Computed values

Calculations on W₂AlC (P6₃/mmc, hexagonal) with DFT (LDA) yield a calculated bandgap energy of 0.00 eV. With PET-OMat-S (machine-learned potential), we obtain for Sc₃NiCu₂ (Cmmm, orthorhombic) (biaxially strained by +3% in the (001) plane) an elastic strain energy of 11.02 meV/atom and a ⟨σ∥⟩ (tension positive) of 3.679 GPa. With DFT (PBEsol), we obtain for ScHf3Zr2 (P-62m) a volume per atom of 22.0 Å³ per atom. Calculations on PdAu₂Cu₉ (P-3m1, trigonal) with DFT (PBEsol) yield a volume per atom of 12.6 Å³ per atom. With r2SCAN+rVV10, we obtain for Ti₃STe₅ (P3m1, trigonal) (in the Zr₃STe₅ lattice) an average DOS within approximately ±0.2 eV of the Fermi level of 0.466 states/eV per atom. Experimentally, unstrained Ti (P63/mmc) has a band gap of 0 eV (a metal, no gap). Calculations on hcp Ti ([0001] axis strained uniaxially by +1%) with HISS yield a calculated bandgap energy of 0.00 eV. Calculations on Ga₅P₄Sb (Imm2, orthorhombic) (biaxially strained by -0.5% in the (100) plane) with DFT (r2SCAN) (remark: without LO-TO splitting) yield a maximum zone-center phonon frequency (no LO-TO splitting) of 385 cm-1. Calculations on InWN₃ (P2₁/m, monoclinic) with DFT (PBEsol) (remark: doubtful) yield an average electron effective mass of 0.93 m₀. With DFT (r2SCAN), we obtain for MgZn3S2Te2 (C2) (+1.6% uniaxial strain along [100]) a volume per atom of 24.8 Å³ per atom. Calculations on CsCl-type CoSi (Pm-3m, cubic) (biaxially strained by -2.25% in the (001) plane) with hybrid DFT (HSE06) yield a total magnetic moment per atom of 0.48 μ_B/atom. Calculations on TiCr2 (Fd-3m) (+1% uniaxial strain along [111], other dimensions held) with AM05 yield an average DOS within approximately ±0.2 eV of the Fermi level of 0.547 states/eV per atom. With MS0, we obtain for Sr₂ScAgF₈ (I4/mmm, tetragonal) an average electron effective mass of 0.69 m₀.